When CsRbTe2 [Pmc21] (+2% biaxial strain in the (001) plane, other dimensions held) is calculated with PET-OMat-S+D3(BJ) (machine-learned potential), the softest optical mode frequency at q = 0 (negative if unstable) is 27.03 1/cm.
We ran revTPSS on CGaW₂ [P6₃/mmc] and found that its volume per atom is 13.0 A^3/atom.
We ran DFT-r2SCAN on GaNd₂Ni₂ [Immm] and found that its volume per atom is 19.4 A^3/atom.
When AuRhZr [I4mm] is calculated with DFT-PBEsol, the volume per atom is 17.2 A^3/atom.
When normal spinel Al₂MgO₄ (under uniaxial strain of +2.4% in the [111] direction, other dimensions fixed) is calculated with DFT-HSE06, the theoretical direct gap Eg,dir is 6.871 eV.
When Au₂Br₃IK₆ [C2] is calculated with HISS, the theoretical band gap Eg is 3.85 eV.
We ran MACE-MPA-0 (machine-learned potential) on CaCu₂Ti [P4/mmm] and found that its volume per atom is 18.3 A^3/atom.
We ran PET-OMat-S (machine-learned potential) on L10 AuCu [P4/mmm] (ε_[110] = -1%, uniaxial) and found that its volume per atom is 14.9 A^3/atom. When unstrained AuCu (P4/mmm) is measured, the volume is 14.39 Å³/atom (diffraction).
When Ag2AsS3 [Imm2] (-4.5% biaxial strain in the (100) plane, other dimensions held) is calculated with DFT-r2SCAN (remark: without LO-TO splitting), the highest phonon wavenumber at q = 0 (without LO–TO splitting) is 397 1/cm.
When Au₂Br₆Ru [R3̄] is calculated with r2SCAN+rVV10, the highest spin moment of any atom is 0.701 μ_B.
We ran DFT-r2SCAN on defect zinc-blende P₄Si₃ ((110) in-plane biaxial strain of -0.75%) and found that its energy relative to the unstrained structure is 1.310 meV atom⁻¹ and its average of the two in-plane principal stresses (tension taken as positive) is -1.468 GPa.
When AgCaZn₂ [R3m] is calculated with DFT-r2SCAN, the phonon-limited basal-plane resistivity at room temperature is 13.00 μΩ cm, the phonon-limited electrical resistivity ρc at room temperature is 43.13 μΩ cm, the λe-ph is 0.704 and the electron mean free path at room temperature is 6.520 nm.
When PtRu₅ [P6̄m2] is calculated with DFT-PBEsol, the (ρλ)_ab is 4.824 10⁻¹⁶ Ω m², the out-of-plane (c-axis) ρλ product is 7.881 10⁻¹⁶ Ω m², the ν_VRH is 0.281, the longitudinal wave velocity of the polycrystalline aggregate is 6.274 km/s, the transverse sound velocity vt of the polycrystalline aggregate is 3.462 km/s and the Debye temperature from elastic constants is 480.9 K.
We ran DFT-HSE06 on As₇BGa₆ [R3m] and found that its theoretical direct gap Eg,dir is 0.596 eV and its harmonic mean of the directional hole effective masses is 0.140 mₑ.
When MgYPd4 [F-43m] is calculated with DFT-PBEsol (remark: without LO-TO splitting), the highest phonon wavenumber at q = 0 (without LO–TO splitting) is 299 1/cm.
We ran DFT-HSE06 on Au₂CuNb₃Zn₆ [Cmmm] and found that its near-Fermi-level density of states (DOS, window half-width ≈ 0.4 eV) is 0.328 states/eV per atom and its mixing energy relative to NbCuZn₂ and NbAuZn₂ in the P4/mmm structure is -10.88 meV atom⁻¹.
When Y3Zn2Al [C2/m] is calculated with DFT-r2SCAN, the volume per atom is 23.0 A^3/atom.
When Mg₂Nb₂S₇ [C2/m] is calculated with DFT-PBEsol, the volume per atom is 24.1 A^3/atom.
When Cu₂GeSSe₂ [Cmc2₁] ((010) in-plane biaxial strain of +2.4%) is calculated with MACE-MPA-0 (machine-learned potential), the energy relative to the unstrained structure is 7.241 meV atom⁻¹ and the average of the two in-plane principal stresses (tension taken as positive) is 2.239 GPa.
When BHf₃N [R3m] is calculated with DFT (LDA), the near-Fermi-level density of states (DOS, window half-width ≈ 0.2 eV) is 0.589 states/eV per atom.
We ran DFT-r2SCAN on Bi₅O₁₂Ti₂ [C2/m] (remark: without LO-TO splitting) and found that its highest phonon wavenumber at q = 0 (without LO–TO splitting) is 647 1/cm.
We ran DFT-r2SCAN on Cu₄Pd [I4/m] and found that its enthalpy of formation is -0.07 eV atom⁻¹.
When CuMnNNi₂ [P4/mmm] is calculated with MACE-MPA-0 (machine-learned potential) (remark: not the ground state), the enthalpy of formation is -0.12 eV atom⁻¹.
We ran DFT-HSE06 on AlGa₃Ge₂Rb₄Si₂ [Imm2] (ε_[001] = +2.4%, uniaxial) and found that its theoretical band gap Eg is 0.60 eV.
We ran DFT-r2SCAN on BrCl₂Cs₂Cu₂I [Amm2] and found that its theoretical band gap Eg is 2.12 eV.
We ran DFT (LDA) on Ge₄LaTi₂ [I4/mmm] and found that its volume per atom is 17.7 A^3/atom.
When LiNSSr₂ [P4/mmm] is calculated with PBEsol+D3, the volume per atom is 19.9 A^3/atom.
When SrPtCuZn [R3m] (+2.4% uniaxial strain along [1-100]) is calculated with DFT-r2SCAN, the near-Fermi-level density of states (DOS, window half-width ≈ 0.2 eV) is 0.361 states/eV per atom, the mean Fermi speed is 6.570 10⁵ m/s, the energy relative to the unstrained structure is 3.840 meV atom⁻¹ and the uniaxial tensile stress (negative in compression) is 2.302 GPa.
When As₄Co₂LaMn₂Y [C222] (constrained to the LaYMn₂Co₂P₄ lattice) is calculated with DFT-PBEsol, the average distance from each atom to its closest neighbor is 2.389 Å and the average of the 4 shortest interatomic distances from the As site is 2.242 Å.
When InS₃Sb [C2/m] ((100) in-plane biaxial strain of +1%) is calculated with rVV10, the energy relative to the unstrained structure is 1.441 meV atom⁻¹ and the average of the two in-plane principal stresses (tension taken as positive) is 0.899 GPa.
We ran DFT-r2SCAN on Ag₂PdY₃ [P4/mmm] (at p = 1.5 GPa) and found that its lattice parameter a is 3.544 Å, its unit-cell parameter c is 10.79 Å, its density ρ is 7.217 g/cm^3, its average distance from each atom to its closest neighbor is 3.066 Å, its minimum distance from Y to its nearest neighbors is 3.030 Å and its longest Y bond length in the first coordination shell is 3.691 Å.
When Ti2MoCu [P4/mmm] is calculated with DFT-PBEsol, the B0 is 157 GPa.